First-principles data

[r2SCAN meta-GGA] titanium molybdenum ruthenium arsenide TiMoRu2As2 [R3m, no. 160]: volume = 16.7 Å³ per atom
[r2SCAN+rVV10] Cu3PSe4 [Pmn21]: theoretical band gap = 0.36 eV; vs experimental value: band gap 1.35 eV (optical band gap)
[r2SCAN meta-GGA] Cs2CeF6 [P-3m1]: formation energy = -3.62 eV per atom
[r2SCAN meta-GGA] Sr4SnSi3 [Pmm2]: theoretical band gap = 0.00 eV
[r2SCAN with independent particles and HSE06's gap, at long wavelengths] alpha-tellurium(IV) oxide: long-wave birefringence by independent particles = 0.116, long-wave refractive index by independent particles = 2.21; vs experimental value: size of the birefringence 0.16 (paratellurite, single crystal, at 589 nm), refractive index 2.26 (at 633 nm)
[HSE06, on the structure from r2SCAN] bismuth gallium oxide BiGaO3 [R3c, no. 161]: electronic permittivity in HSE06 = 5.25
[DD-r2SCANH with spin-orbit coupling] Be2In2Te5 [C2]: theoretical band gap = 1.90 eV
[r2SCAN+rVV10, Reuss's bound at 300 K] EuTe2 (europium ditelluride) [P4/nmm, no. 129]: Reuss bulk modulus at 300 K by r2SCAN with dispersion forces = 41.9 GPa
[GGA-PBEsol] Tl2LaICl4 [P4/mmm]: static dielectric constant = 26.8
[r2SCAN+rVV10, for the best-conducting or the mean polarisation] ClSiY [P-3m1, no. 164]: energy of the lowest plasmon for the best-conducting or the mean polarisation = 11.17 eV
[r2SCAN+rVV10] KAuBr4 [I4/mcm]: formation energy = -0.79 eV per atom; vs experimental value: KAuBr4 (P21/c): formation enthalpy -486.1 kJ/mol (isoperibol solution calorimetry)
[r2SCAN meta-GGA] CsSbF6 (caesium hexafluoroantimonate) [R-3m, no. 166]: formation energy = -2.80 eV per atom